Ag1 Au3 in P-6m2
functional: DFT (r2SCAN)
lattice constant a: 2.884 Å
lattice constant c: 9.700 Å
density: 16.61 g/cm³
mean distance to the nearest neighbour: 2.884 Å

Bi1 In1 in P4/nmm
functional: DFT-PBEsol
lattice constant a: 4.896 Å
lattice constant c: 4.871 Å
density: 9.211 g/cm³
mean distance to the nearest neighbour: 3.130 Å
shortest distance from In to its first shell of neighbours: 3.130 Å
longest distance from In to its first shell of neighbours: 3.811 Å
expt.: a = 5.01 Å (tetragonal P4/nmm, powder XRD refinement)

Hf1 Mg2 O6 Ti1 in R3, uniaxial strain ε = +0.75% along [0001]
functional: DFT (r2SCAN)
lattice constant a: 5.156 Å
lattice constant c: 14.06 Å
density: 5.706 g/cm³
mean distance to the nearest neighbour: 1.964 Å
shortest distance from Hf to its first shell of neighbours: 1.997 Å
longest distance from Hf to its first shell of neighbours: 2.198 Å

SrNiF6 in R-3m, at 8 GPa
functional: hybrid DFT (HSE06)
lattice constant a: 6.900 Å
lattice constant c: 6.503 Å
density: 4.837 g/cm³
mean distance to the nearest neighbour: 1.853 Å
shortest distance from Ni to its first shell of neighbours: 1.748 Å
longest distance from Ni to its first shell of neighbours: 1.748 Å
expt.: SrNiF6 (R-3m) at ambient pressure: a = 7.074, c = 6.656 Å (diffraction)